DFT results

- Ti4CN3 in C2/m: PET-OMat-S (machine-learned potential) G_VRH 172.5 GPa, VRH Young's modulus 424.5 GPa
- SnMoS4 in P-6m2: MACE-MPA-0+D3(BJ) (machine-learned potential) G_VRH 29.42 GPa, VRH Young's modulus 75.77 GPa, elastic tensor component C11 169.3 GPa, elastic tensor component C12 53.75 GPa, elastic tensor component C13 7.99 GPa, elastic tensor component C33 94.85 GPa
- AlB2-type TaB2 in P6/mmm: PET-MAD-S 1.6 (machine-learned potential) G_VRH 200.2 GPa, VRH Young's modulus 474.2 GPa, elastic tensor component C11 501.6 GPa, elastic tensor component C12 106.1 GPa, elastic tensor component C13 158.8 GPa, elastic tensor component C33 405.2 GPa [lab value: shear modulus = 228 GPa (powder), Young's modulus = 478 GPa (ceramic, 298 K, extrapolated to zero porosity)]
- Ga6PAs5 in P3m1: PET-OMat-S (machine-learned potential) G_VRH 39.64 GPa, VRH Young's modulus 98.06 GPa, elastic tensor component C11 121.4 GPa, elastic tensor component C12 36.38 GPa, elastic tensor component C13 28.47 GPa, elastic tensor component C33 129.6 GPa
- SnGeSSe in R3m: LDA G_VRH 31.64 GPa, VRH Young's modulus 78.81 GPa, elastic tensor component C11 112.5 GPa, elastic tensor component C12 27.13 GPa, elastic tensor component C13 35.65 GPa, elastic tensor component C33 59.53 GPa
- Ni4Si3Ge in Pm: PET-OMat-S (machine-learned potential) G_VRH 59.14 GPa, VRH Young's modulus 157.5 GPa
- YSc2GaN4 in I4/mmm: SevenNet-l3i5 (machine-learned potential) G_VRH 110.4 GPa, VRH Young's modulus 277.2 GPa, elastic tensor component C11 316.7 GPa, elastic tensor component C12 92.81 GPa, elastic tensor component C13 128.4 GPa, elastic tensor component C33 383.3 GPa
- Y2Sc2InN5 in Cm: PET-OMat-S (machine-learned potential) G_VRH 105.8 GPa, VRH Young's modulus 261.2 GPa, VRH Poisson's ratio 0.234, vL (polycrystal) 7.306 km s⁻¹, aggregate shear-wave velocity VS 4.308 km s⁻¹, ΘD (elastic) 601.7 K
- Ti2N2O in I4/mmm: SevenNet-l3i5 (machine-learned potential) G_VRH 30.27 GPa, VRH Young's modulus 85.99 GPa, VRH Poisson's ratio 0.420, vL (polycrystal) 8.265 km s⁻¹, aggregate shear-wave velocity VS 3.063 km s⁻¹, ΘD (elastic) 425.6 K
- WSiGe in P3212: MACE-MPA-0 (machine-learned potential) G_VRH 135.8 GPa, VRH Young's modulus 346.2 GPa, elastic tensor component C11 457.5 GPa, elastic tensor component C12 140.5 GPa, elastic tensor component C13 180.3 GPa, elastic tensor component C33 389.2 GPa
- Zr4HfC2N3 in I4/mmm: SevenNet-0 (machine-learned potential) G_VRH 120.7 GPa, VRH Young's modulus 310.6 GPa, elastic tensor component C11 391.6 GPa, elastic tensor component C12 197.7 GPa, elastic tensor component C13 128.5 GPa, elastic tensor component C33 486.7 GPa
- Nb2NiCo3 in P63/mmc: PET-OMat-S (machine-learned potential) G_VRH 76.55 GPa, VRH Young's modulus 203.1 GPa, elastic tensor component C11 336.5 GPa, elastic tensor component C12 137.3 GPa, elastic tensor component C13 125.2 GPa, elastic tensor component C33 309.7 GPa
- ZrPdSn in F-43m: PBE (remark: doubtful: the cell isn't fully relaxed) G_VRH 56.38 GPa, VRH Young's modulus 146.2 GPa, elastic tensor component C11 182.4 GPa, elastic tensor component C12 88.38 GPa, elastic tensor component C44 63.64 GPa, VRH Poisson's ratio 0.296
- Co6TaGeSi in P-6: MACE-MPA-0 (machine-learned potential) G_VRH 59.02 GPa, VRH Young's modulus 161.3 GPa, elastic tensor component C11 317.6 GPa, elastic tensor component C12 193.2 GPa, elastic tensor component C13 143.1 GPa, elastic tensor component C33 251.7 GPa
- hexagonal-diamond Ge in P63/mmc: PET-MAD-S 1.6 (machine-learned potential) G_VRH 38.00 GPa, VRH Young's modulus 94.04 GPa, total-energy difference E − E_P43212 -183.6 meV/atom, VRH Poisson's ratio 0.237, HV (empirical estimate) 5.739 GPa, vL (polycrystal) 4.590 km s⁻¹ [lab value: Ge (Fd-3m): shear modulus = 54.6 GPa, Young's modulus = 132 GPa, Poisson's ratio = 0.28, longitudinal speed of sound = 5400 m/s, or 5.4 km/s (low frequency); Ge (diamond, Fd-3m): Knoop hardness = 800 kgf/mm² (298 K)]
- Ga2InN3 in P-3m1: r2SCAN G_VRH 126.2 GPa, VRH Young's modulus 317.6 GPa, elastic tensor component C11 413.0 GPa, elastic tensor component C12 145.1 GPa, elastic tensor component C13 93.72 GPa
- ScNbN2Br2 in P-6m2: MACE-MPA-0 (machine-learned potential) G_VRH 15.81 GPa, VRH Young's modulus 43.65 GPa, elastic tensor component C11 106.5 GPa, elastic tensor component C12 47.44 GPa, elastic tensor component C13 29.92 GPa, elastic tensor component C33 121.5 GPa
- ferroelectric orthorhombic HfO2: PBEsol G_VRH 118.9 GPa, VRH Young's modulus 304.3 GPa, total-energy difference E − E_P21/c 21.43 meV/atom [lab value: HfO2 (P21/c): shear modulus = 109.2 GPa (powder, sonic resonance at room temperature), Young's modulus = 283.6 GPa (powder, sonic resonance at room temperature)]
- PdAuIn4Sb4 in C222: MACE-MPA-0 (machine-learned potential) G_VRH 10.16 GPa, VRH Young's modulus 28.53 GPa, VRH Poisson's ratio 0.404, vL (polycrystal) 2.798 km s⁻¹, aggregate shear-wave velocity VS 1.125 km s⁻¹, ΘD (elastic) 128.3 K
- Ca3ZnO4 in Pm-3m: PBEsol G_VRH 79.59 GPa, VRH Young's modulus 197.0 GPa, elastic tensor component C11 239.5 GPa, elastic tensor component C12 67.68 GPa, elastic tensor component C44 75.63 GPa
- MgZrHg6 in P-6m2: PET-OMat-S (machine-learned potential) G_VRH 8.56 GPa, VRH Young's modulus 24.48 GPa, elastic tensor component C11 64.03 GPa, elastic tensor component C12 59.76 GPa, elastic tensor component C13 43.77 GPa, elastic tensor component C33 112.1 GPa
- B1 NaH: MACE-MPA-0 (machine-learned potential) G_VRH 16.47 GPa, VRH Young's modulus 39.92 GPa, elastic tensor component C11 41.21 GPa, elastic tensor component C12 14.04 GPa, elastic tensor component C44 18.73 GPa
- Mg5Se2Te3 in R3m: PET-OMAD-S (machine-learned potential) G_VRH 10.52 GPa, VRH Young's modulus 28.88 GPa, elastic tensor component C11 55.98 GPa, elastic tensor component C12 31.65 GPa, elastic tensor component C13 26.31 GPa, elastic tensor component C33 58.88 GPa
- CrMnO4 in Cmmm: MACE-MPA-0 (machine-learned potential) G_VRH 89.55 GPa, VRH Young's modulus 234.7 GPa